{"formula": "orthorhombic nickel germanide (NiGe₂)", "sg": "#58", "xc": "SG4", "calculated bandgap energy [eV]": 0.00}
{"formula": "orthorhombic ScInSb₂Te₆", "sg": "#44", "xc": "SG4", "calculated bandgap energy [eV]": 0.00}
{"formula": "tetragonal intermetallic Sc₄HfNbCo₆", "sg": "#139", "xc": "r²SCAN", "calculated bandgap energy [eV]": 0.00}
{"formula": "CaAg2GeS4", "sg": "I222", "case": "-0.75% uniaxial strain along [100]", "xc": "DD-RSH-CAM", "calculated bandgap energy [eV]": 1.84}
{"formula": "monoclinic magnesium mercury sulfide (MgHgS₂)", "sg": "#12", "xc": "B3LYP", "calculated bandgap energy [eV]": 2.98}
{"formula": "monoclinic Cu₂CdSiTe₃Se", "sg": "#8", "xc": "r²SCAN", "calculated bandgap energy [eV]": 0.66}
{"formula": "monoclinic Li₂SiSe₃", "sg": "#9", "case": "with the lattice vectors of Li₂SiS₃", "xc": "HSE", "calculated bandgap energy [eV]": 3.11}
{"formula": "trigonal Ag₂Ga₂STe₃", "sg": "#156", "case": "with the lattice vectors of In₂Ga₂STe₃", "xc": "HSE06+D3(BJ)", "calculated bandgap energy [eV]": 0.00}
{"formula": "trigonal barium calcium zinc silicide (BaCaZn₂Si₂)", "sg": "#164", "xc": "HSEsol", "calculated bandgap energy [eV]": 0.00}
{"formula": "monoclinic Ga₄PAs₃", "sg": "#6", "case": "with the lattice vectors of Al₄PAs₃", "xc": "r2SCAN0", "calculated bandgap energy [eV]": 2.38, "measured": "Ga4PAs3 (alloy, F-43m): band gap 1.72 eV (film, photoluminescence)"}
{"formula": "tetragonal CsCuPo", "sg": "#129", "xc": "r²SCAN", "calculated bandgap energy [eV]": 0.36}
{"formula": "monoclinic barium ruthenium cadmium oxide (Ba₂RuCdO₆)", "sg": "#12", "xc": "r²SCAN", "calculated bandgap energy [eV]": 0.00}
{"formula": "Sr3Ag2Mg2P4", "sg": "P-3m1", "case": "+2% biaxial strain in the (10-10) plane, other dimensions held", "xc": "TASK", "calculated bandgap energy [eV]": 0.96}
{"formula": "double perovskite Cs₂NaInF₆", "xc": "r²SCAN", "calculated bandgap energy [eV]": 6.51}
{"formula": "YSeF", "sg": "P-6m2", "xc": "LDA", "calculated bandgap energy [eV]": 1.30}
{"formula": "hexagonal intermetallic Nb₂RuAl₃", "sg": "#194", "xc": "HSE12s+SOC", "calculated bandgap energy [eV]": 0.00}
{"formula": "3R-AgAlO₂", "case": "under +4.5% shear between [0001] and [112̄0]", "xc": "BLYP", "calculated bandgap energy [eV]": 1.59, "measured": "unstrained AgAlO2 (3-layer polytype, R-3m): band gap 3.2 eV (powder, diffuse reflectance)"}
{"formula": "orthorhombic calcium vanadium oxide (Ca₂VO₃)", "sg": "#71", "xc": "GGA-PBEsol", "calculated bandgap energy [eV]": 1.12}
{"formula": "orthorhombic In₂Ga₂PAs₃", "sg": "#42", "xc": "HSE", "calculated bandgap energy [eV]": 0.85}
{"formula": "rhombohedral CuInAl₃GaO₈", "sg": "#160", "case": "-1.5% (0001) biaxial strain", "xc": "M06", "calculated bandgap energy [eV]": 2.35}
{"formula": "orthorhombic Cs₂Co₄Se₃S", "sg": "#38", "xc": "optB86b-vdW", "calculated bandgap energy [eV]": 0.00}
{"formula": "orthorhombic yttrium zinc silicide (Y₂ZnSi)", "sg": "#38", "case": "with the lattice vectors of Y₂ZnAl", "xc": "HSE", "calculated bandgap energy [eV]": 0.00}
{"formula": "GeSb2Se4", "sg": "R-3m", "case": "at 0.5 GPa", "xc": "r²SCAN", "calculated bandgap energy [eV]": 0.24}
{"formula": "tetragonal intermetallic VPd₂Pt", "sg": "#123", "case": "-2.4% (100) biaxial strain", "xc": "PBEsol+DMFT", "calculated bandgap energy [eV]": 0.00}